When CsCl-type RuAl (under an applied pressure of 6 GPa) is calculated with GGA-PBEsol, the unit-cell edge length a is 2.950 Å, the density ρ is 8.282 g/cm^3, the mean distance to the closest neighbouring atom is 2.555 Å, the minimum first-shell coordination distance d$_{min}$ of Al is 2.555 Å, the longest Al–X distance (X = first-shell neighbor) is 2.555 Å and the relative volume change is -2.526 %. Experiment gives RuAl (Pm-3m) at ambient pressure a = 2.992 Å (quoted from Fleischer et al.). Experiment gives RuAl (B2, Pm-3m) at ambient pressure a density of 7.95 g/cm³.
We ran GGA-PBEsol on hexagonal La$_2$O$_3$ (P-3m1, No. 164) and found that its single-crystal elastic constant C33 is 133.7 GPa, its single-crystal elastic constant C44 is 64.56 GPa, its Poisson's ratio ν$_H$ in the Hill approximation is 0.342, its longitudinal sound velocity v$_l$ (polycrystalline) is 5.192 km/s, its transverse elastic wave velocity in the polycrystal is 2.547 km/s and its Θ$_D$ (elastic) is 337.9 K. In the lab, it shows a Debye temperature of 433 K.
When Mg2Sb (Fm-3m) is calculated with LDA, the density of electronic states g(E) within roughly 0.2 eV on either side of the Fermi level is 0.651 states/eV per atom, the average v$_F$ is 7.817 10⁵ m/s, the direction-averaged Drude plasma frequency is 6.519 eV and the ρ × λ (directional average) is 9.227 10⁻¹⁶ Ω m².
When B19 MoPt (under biaxial strain of +1.5% in the (010) plane) is calculated with MEAM (force field), the strain energy is 9.711 meV atom⁻¹ and the mean in-plane normal stress in the tension-positive convention is 6.550 GPa.
We ran GGA-PBEsol on Zr2HfC3 (P-3m1) and found that its ρ(300 K) is 15.8 micro-ohm cm.
When hcp Mg (P6$_3$/mmc, No. 194) is calculated with GGA-PBEsol, the bulk modulus B is 38 GPa. Experimentally, it has a bulk modulus of 35.6 GPa (experimental value quoted from the AIP Handbook).
We ran HSE on half-Heusler ScNiSb (F-43m, No. 216) and found that its calculated band gap E$_g$ is 0.41 eV. When ScNiSb (F-43m) is measured, the band gap is 0.38 eV (Arrhenius fit of resistivity).
We ran LDA on Al2AsSb (P-4m2) (+2.4% uniaxial strain along [001], other dimensions held) and found that its strain energy is 4.326 meV atom⁻¹ and its σ (uniaxial, tension positive) is 2.276 GPa.
We ran GGA-PBEsol on ordered MoAs$_{0.5}$P$_{0.5}$ (P-6m2, No. 187) and found that its bulk modulus B is 219 GPa.
When fluorite CaF$_2$ (under biaxial strain of +2% in the (111) plane) is calculated with GGA-PBEsol, the average volume per atom is 13.6 Å3/atom. In the lab, unstrained CaF2 (Fm-3m) shows a volume of 13.50 Å³/atom (100 K, diffraction).
When BaWO$_4$ (I4$_1$/a, No. 88) (keeping the PbWO$_4$ lattice) is calculated with HSE06@PBE, the calculated direct band gap is 6.455 eV.
When rock-salt HfN (Fm-3m) is calculated with GGA-PBEsol, the bulk modulus B is 292 GPa. When it is measured, the bulk modulus is 306 GPa (rock salt, from single-crystal elastic constants).
When cubic SrF$_2$ (under an applied pressure of 5 GPa) is calculated with GW (G0W0 from PBE), the calculated direct band gap is 10.66 eV.
When ordered Sn$_{0.25}$Si$_{0.75}$ (R3m, No. 160) is calculated with LDA (remark: doubtful: it includes the strain energy of another functional's geometry), the enthalpy of formation is 0.13 eV/atom.
When rock salt SrO (Fm-3m, No. 225) is calculated with GGA-PBE, the calculated direct band gap is 3.388 eV. Measurements on SrO (Fm-3m) find a smallest direct gap of 5.79 eV (NaCl structure, 2 K, at X).
We ran PET-OMAD-S (machine-learned potential) on NaLi3H4 (Pm-3m) and found that its G$_{Hill}$ is 22.37 GPa, its isotropic Young's modulus in the Voigt–Reuss–Hill (VRH) scheme is 56.36 GPa, its highest Γ-point phonon frequency of the simulation cell is 1094 cm-1, its Poisson's ratio ν$_H$ in the Hill approximation is 0.260, its longitudinal sound velocity v$_l$ (polycrystalline) is 8.185 km/s and its transverse elastic wave velocity in the polycrystal is 4.664 km/s.